{"formula": "body-centered cubic elemental tin", "xc": "r2SCAN+D3(BJ)", "N(E) within ~0.4 eV of EF [states/eV per atom]": 0.556}
{"formula": "cubic strontium titanium trioxide", "xc": "DFT (PBE)", "K0 [GPa]": 170, "experiment": "bulk modulus 168.6 GPa (pulse-echo ultrasonics at ambient conditions)"}
{"formula": "1T-tantalum(IV) selenide", "case": "-0.75% (0001) biaxial strain", "xc": "r2SCAN+rVV10", "N(E) within ~0.2 eV of EF [states/eV per atom]": 0.495, "avg. Fermi velocity vF [10⁵ m/s]": 5.409, "energy difference ΔE with respect to the unstrained lattice [meV/atom]": 1.370, "⟨σ∥⟩ (tension positive) [GPa]": -1.301}
{"formula": "Fe2CoNiB2", "sg": "Fmm2, No. 42", "xc": "SCAN", "N(E) within ~0.2 eV of EF [states/eV per atom]": 0.540, "near-EF spin polarization [%]": -41.25, "largest single-site spin moment (m_max) [μB]": 2.238}